Q: What does r2SCAN+rVV10 give for platinum-site vanadium in PtSe2Te2Zr [P-3m1, no. 164] (1 out of 4)?
A: The density of states within about 0.4 eV of the Fermi level is 0.291 states/eV per atom, the spin polarisation near the Fermi level is 13.13 %, the net spin moment of the cell is 1.138 μB and the largest spin moment on one atom is 1.628 μB.

Task: estimate the DFT (LDA) result for the Te_Se defect (site 1 of 2) in a sheet of Pt3S2Se4 (1 out of 12) (remark: doubtful: it includes the strain energy of another functional's geometry).
Answer: substitution energy 0.18 eV

Q: What does LDA+U give for 2H-BaNiO3 [P63/mmc, no. 194]?
A: The theoretical band gap is 1.53 eV.

Q: What does DFT-PBEsol give for Zn2AlIn2MnS8 [C2/m]?
A: The energy of formation is -0.73 eV/atom.

Q: What does DFT-HSE06 give for the (100) facet of Nb5Ta8 [P-1, no. 2] (film thickness 15.7 Å)?
A: The density of states within about 0.2 eV of the Fermi level is 0.966 states/eV per atom.

Q: What does MGGAC give for AlAsGa2Se3 [Cm, no. 8] (remark: doubtful)?
A: The hole mass (harmonic mean over directions) is 0.843 m_e.

Task: estimate the r2SCAN+D3(BJ)+SOC result for the (11-20) facet of CGaMo2 [R3m, no. 160] (film thickness 9.0 Å).
Answer: work function 4.04 eV

Q: What does PET-OMat-S (machine-learned potential) give for the Mn_Ti defect in Co7Ge6Ti4 [Im-3m, no. 229] (1 out of 8)?
A: The substitution energy is 1.45 eV.

Task: estimate the DFT-r2SCAN result for tetradymite (Bi2Te2S) [R-3m].
Answer: theoretical widest gap near the Fermi level 0.606 eV and theoretical gap between filled and empty levels 0.606 eV
Experimentally, it has a band gap of 0.22 eV (polycrystal, from the Seebeck coefficient against temperature).

Q: What does DFT-r2SCAN give for the (001) facet of CdSn4Te5 [I4/mmm, no. 139] (film thickness 15.5 Å)?
A: The mean distance to the nearest neighbour is 3.054 Å, the distance between the film's outermost nuclei is 12.56 Å and the shortest distance between two atoms is 2.986 Å.

Q: What does DFT-HSE06 give for the V_Se (q = 0) defect (site 2 of 4) in Hg2Se7Zn5 [Imm2, no. 44] (supercell of 28 atoms)?
A: The mean outward shift of the defect site's first shell of neighbours is -0.131 Å and the largest shift of a host atom is 0.681 Å.

Task: estimate the DFT-HSE06 result for CuF5Rb2 [P4/mmm, no. 123].
Answer: theoretical widest gap near the Fermi level 3.792 eV, theoretical gap between filled and empty levels 3.576 eV and largest spin moment on one atom 1.276 μB

Task: estimate the r2SCAN+D3(BJ) result for the V_O (q = 0) defect (site 1 of 2) in AgBi2O6Ru [R3, no. 146] (supercell of 30 atoms).
Answer: net spin moment of the cell 7 μB and largest spin moment on one atom 1.594 μB

Q: What does DFT-HSE06 give for Ge2Mg2O8Sn [C2/m, no. 12]?
A: The mean distance from Ge to its 6 nearest neighbours is 1.911 Å and the mean distance from Sn to its 6 nearest neighbours is 2.047 Å.

Q: What does PBEsol+DMFT give for Ti substituting for Cu in stannite Cu2ZnGeSe4 [I-42m] (1 in 8)?
A: The largest lasting moment of a d shell in the paramagnet is 1.800 μB and the largest instantaneous moment of a d shell is 2.117 μB.

Task: estimate the mBEEF result for the C_N defect in Ga2NV3 [P4132, no. 213] (1 out of 4) (remark: doubtful: it includes the strain energy of another functional's geometry).
Answer: substitution energy 1.17 eV